Computed values

## SSeW (space group #160), sheet, 2-layer
LDA results
remark: doubtful
ionization potential: 4.6 eV

## Cd2HgSTe2 (010) surface (space group #44), film thickness 6.7 Å
WC results
ionization potential: 5.2 eV

## SnGe2SeTe2 (space group P3m1), (11-20) surface, 6.3 Å film
PBEsol results
ionization potential: 4.6 eV

## calcium difluoride (CaF2) (space group #225), (110) surface, film thickness 9.4 Å
LDA results
ionization potential: 7.0 eV
lab value: CaF2 (Fm-3m): ionisation energy 11.96 eV (printed as work function, counted from valence band top)

## 3R-moly disulfide (space group #160), sheet, 3-layer
PBE results
remark: doubtful
ionization potential: 5.2 eV
lab value: MoS2 (2H monolayer, P63/mmc): ionisation energy 6.02 eV (monolayer, UPS)

## CaSrTe2 (110) surface (space group #123), film thickness 19.4 Å
HSE06@PBE results
ionization potential: 5.0 eV

## GeSe2Sn (110) surface (space group #36), film thickness 12.5 Å
HSE06@PBE results
ionization potential: 5.0 eV

## LiLa2TaO6 (space group P21/c), (010) surface, 5.8 Å film
vdW-DF-cx results
ionization potential: 5.1 eV

## GaAlN2 (space group P3m1), (11-20) surface, 9.4 Å film
PBE+D3(BJ) results
ionization potential: 5.8 eV

## AlN3Sc2 (001) surface (space group #139), film thickness 19.6 Å
PBEsol results
ionization potential: 2.9 eV

## InScAl2O6 (space group P21/c), (001) surface, 5.1 Å film
vdW-DF-cx results
ionization potential: 6.5 eV

## SeTeZn2 (11-20) surface (space group #156), film thickness 6.3 Å
r2SCAN+D3(BJ) results
ionization potential: 5.9 eV